Task: estimate the PET-OMAD-S (machine-learned potential) result for AuGa2 (Fm-3m).
Answer: polycrystalline longitudinal elastic wave velocity vl 3.172 km/s, transverse acoustic velocity vT in polycrystalline form 1.086 km/s and θD from the mean sound velocity 138.4 K
In experiments on it, the Debye temperature is 192 K (calorimetric, specific heat at 1.4-4.2 K).

Task: estimate the PET-OMAD-S (machine-learned potential) result for ReSTe (F-43m, no. 216).
Answer: polycrystalline longitudinal elastic wave velocity vl 3.877 km/s, transverse acoustic velocity vT in polycrystalline form 2.057 km/s and θD from the mean sound velocity 247.7 K

Task: estimate the PET-OMAD-S (machine-learned potential) result for Ag3Cd (Pm-3m) (on the lattice of Ag3In).
Answer: polycrystalline longitudinal elastic wave velocity vl 3.545 km/s, transverse acoustic velocity vT in polycrystalline form 1.749 km/s and θD from the mean sound velocity 224.1 K

Q: What does MACE-MPA-0 (machine-learned potential) give for ScRu2 (Fd-3m)?
A: The polycrystalline longitudinal elastic wave velocity vl is 5.798 km/s, the transverse acoustic velocity vT in polycrystalline form is 2.630 km/s and the θD from the mean sound velocity is 346.2 K.

Task: estimate the GGA-PBEsol result for NiAgF4 (Cmmm).
Answer: polycrystalline longitudinal elastic wave velocity vl 4.557 km/s, transverse acoustic velocity vT in polycrystalline form 1.764 km/s and θD from the mean sound velocity 254.9 K

Task: estimate the MACE-MPA-0 (machine-learned potential) result for Nb6AlSnC2 (Fm-3m, no. 225).
Answer: polycrystalline longitudinal elastic wave velocity vl 5.783 km/s, transverse acoustic velocity vT in polycrystalline form 2.758 km/s and θD from the mean sound velocity 369.6 K

Task: estimate the MACE-MPA-0 (machine-learned potential) result for MnFeRhGe (F-43m, no. 216).
Answer: polycrystalline longitudinal elastic wave velocity vl 5.519 km/s, transverse acoustic velocity vT in polycrystalline form 2.738 km/s and θD from the mean sound velocity 388.6 K

Task: estimate the PET-OMAD-S (machine-learned potential) result for Au7Ge (Fm-3m, no. 225).
Answer: polycrystalline longitudinal elastic wave velocity vl 2.983 km/s, transverse acoustic velocity vT in polycrystalline form 0.626 km/s and θD from the mean sound velocity 82.72 K

Q: What does PET-OMat-S (machine-learned potential) give for Zr3Rh (Pm-3n, no. 223) (keeping the Nb3Rh lattice)?
A: The polycrystalline longitudinal elastic wave velocity vl is 5.521 km/s, the transverse acoustic velocity vT in polycrystalline form is 2.111 km/s and the θD from the mean sound velocity is 275.6 K.
Experiment gives unstrained Zr3Rh (amorphous) a Debye temperature of 190 K (calorimetric, heat capacity).

Task: estimate the GGA-PBEsol result for Ba2FePbO6 (Fm-3m, no. 225) (remark: not the ground state).
Answer: polycrystalline longitudinal elastic wave velocity vl 5.484 km/s, transverse acoustic velocity vT in polycrystalline form 3.061 km/s and θD from the mean sound velocity 424.2 K

Q: What does GGA-PBEsol give for Ba2AlSbO6 (Fm-3m, no. 225)?
A: The polycrystalline longitudinal elastic wave velocity vl is 6.607 km/s, the transverse acoustic velocity vT in polycrystalline form is 3.878 km/s and the θD from the mean sound velocity is 550.8 K.

Q: What does r2SCAN meta-GGA give for FeRhPtAu5 (Pmm2)?
A: The polycrystalline longitudinal elastic wave velocity vl is 3.592 km/s, the transverse acoustic velocity vT in polycrystalline form is 1.452 km/s and the θD from the mean sound velocity is 193.3 K.

Q: What does GGA-PBEsol give for Ba3GeO (Pm-3m, no. 221)?
A: The polycrystalline longitudinal elastic wave velocity vl is 3.748 km/s, the transverse acoustic velocity vT in polycrystalline form is 2.200 km/s and the θD from the mean sound velocity is 234.1 K.

Q: What does vdW-DF-cx give for AgSnSb (F-43m, no. 216)?
A: The polycrystalline longitudinal elastic wave velocity vl is 3.072 km/s, the transverse acoustic velocity vT in polycrystalline form is 0.949 km/s and the θD from the mean sound velocity is 108.0 K.

Q: What does r2SCAN meta-GGA give for YZrCo2 (P4/mmm, no. 123)?
A: The polycrystalline longitudinal elastic wave velocity vl is 5.189 km/s, the transverse acoustic velocity vT in polycrystalline form is 2.994 km/s and the θD from the mean sound velocity is 378.6 K.

Task: estimate the PET-MAD-S 1.6+D3(BJ) (machine-learned potential) result for Cs2NaGaBr6 (Fm-3m, no. 225) (keeping the Cs2NaInBr6 lattice).
Answer: polycrystalline longitudinal elastic wave velocity vl 2.582 km/s, transverse acoustic velocity vT in polycrystalline form 1.517 km/s and θD from the mean sound velocity 155.0 K

Task: estimate the r2SCAN meta-GGA result for BaPbGe2O6 (Fm-3m, no. 225).
Answer: polycrystalline longitudinal elastic wave velocity vl 6.383 km/s, transverse acoustic velocity vT in polycrystalline form 3.793 km/s and θD from the mean sound velocity 550.7 K

Task: estimate the PET-MAD-S 1.6 (machine-learned potential) result for ScIr2Cd (Fm-3m).
Answer: polycrystalline longitudinal elastic wave velocity vl 4.534 km/s, transverse acoustic velocity vT in polycrystalline form 2.423 km/s and θD from the mean sound velocity 316.5 K

Task: estimate the PET-OMat-S (machine-learned potential) result for Ir7Sn (Fm-3m, no. 225) (keeping the Pt7Sn lattice).
Answer: polycrystalline longitudinal elastic wave velocity vl 4.462 km/s, transverse acoustic velocity vT in polycrystalline form 2.551 km/s and θD from the mean sound velocity 334.0 K

Q: What does PET-OMat-S (machine-learned potential) give for Tm3PbGe (Pm-3m, no. 221)?
A: The polycrystalline longitudinal elastic wave velocity vl is 3.265 km/s, the transverse acoustic velocity vT in polycrystalline form is 1.837 km/s and the θD from the mean sound velocity is 195.8 K.

Task: estimate the PET-OMat-S (machine-learned potential) result for La3Cu4In4 (I-43m, no. 217).
Answer: polycrystalline longitudinal elastic wave velocity vl 3.661 km/s, transverse acoustic velocity vT in polycrystalline form 1.800 km/s and θD from the mean sound velocity 210.2 K

Task: estimate the MACE-MPA-0 (machine-learned potential) result for BaPdZn3 (Pm-3m, no. 221).
Answer: polycrystalline longitudinal elastic wave velocity vl 3.652 km/s, transverse acoustic velocity vT in polycrystalline form 1.944 km/s and θD from the mean sound velocity 222.3 K

Task: estimate the r2SCAN meta-GGA result for MoAu5 (Cmmm, no. 65) (keeping the MoRh5 lattice).
Answer: polycrystalline longitudinal elastic wave velocity vl 5.223 km/s, transverse acoustic velocity vT in polycrystalline form 1.946 km/s and θD from the mean sound velocity 273.1 K

Q: What does PET-OMat-S+D3(BJ) (machine-learned potential) give for Ag2HfWO6 (Fm-3m, no. 225)?
A: The polycrystalline longitudinal elastic wave velocity vl is 5.834 km/s, the transverse acoustic velocity vT in polycrystalline form is 3.008 km/s and the θD from the mean sound velocity is 428.5 K.

Q: What does GGA-PBEsol give for FePdS2 (P-6m2, no. 187) (keeping the VPdS2 lattice)?
A: The polycrystalline longitudinal elastic wave velocity vl is 4.969 km/s, the transverse acoustic velocity vT in polycrystalline form is 2.676 km/s and the θD from the mean sound velocity is 359.1 K.

Q: What does PET-OMat-S (machine-learned potential) give for Ta7Co (Im-3m, no. 229)?
A: The polycrystalline longitudinal elastic wave velocity vl is 3.961 km/s, the transverse acoustic velocity vT in polycrystalline form is 1.678 km/s and the θD from the mean sound velocity is 218.4 K.

Task: estimate the r²SCAN+D3(BJ) result for cubic mercuric telluride (F-43m, no. 216).
Answer: polycrystalline longitudinal elastic wave velocity vl 2.784 km/s, transverse acoustic velocity vT in polycrystalline form 1.321 km/s and θD from the mean sound velocity 135.3 K
Experimentally, it has a longitudinal speed of sound of 2.76 km/s (298 K) and a Debye temperature of 143 K (zincblende, T → 0 limit, from elastic constants, ultrasonic pulse superposition).

Task: estimate the MACE-MPA-0 (machine-learned potential) result for FeCoAl4O8 (F-43m) (remark: not the ground state).
Answer: polycrystalline longitudinal elastic wave velocity vl 8.356 km/s, transverse acoustic velocity vT in polycrystalline form 4.329 km/s and θD from the mean sound velocity 671.4 K

Q: What does MACE-MPA-0 (machine-learned potential) give for UPtCu4 (F-43m, no. 216)?
A: The polycrystalline longitudinal elastic wave velocity vl is 4.079 km/s, the transverse acoustic velocity vT in polycrystalline form is 2.119 km/s and the θD from the mean sound velocity is 288.3 K.

Task: estimate the GGA-PBEsol result for MnPd2 (Cmcm, no. 63) (keeping the MnFe2 lattice).
Answer: polycrystalline longitudinal elastic wave velocity vl 8.399 km/s, transverse acoustic velocity vT in polycrystalline form 3.712 km/s and θD from the mean sound velocity 579.7 K

Q: What does PET-OMat-S (machine-learned potential) give for Nb6MnTl (Pm-3, no. 200)?
A: The polycrystalline longitudinal elastic wave velocity vl is 4.905 km/s, the transverse acoustic velocity vT in polycrystalline form is 1.835 km/s and the θD from the mean sound velocity is 237.0 K.

Task: estimate the PET-OMat-S (machine-learned potential) result for Sn4GaS8 (F-43m).
Answer: polycrystalline longitudinal elastic wave velocity vl 3.760 km/s, transverse acoustic velocity vT in polycrystalline form 1.802 km/s and θD from the mean sound velocity 207.3 K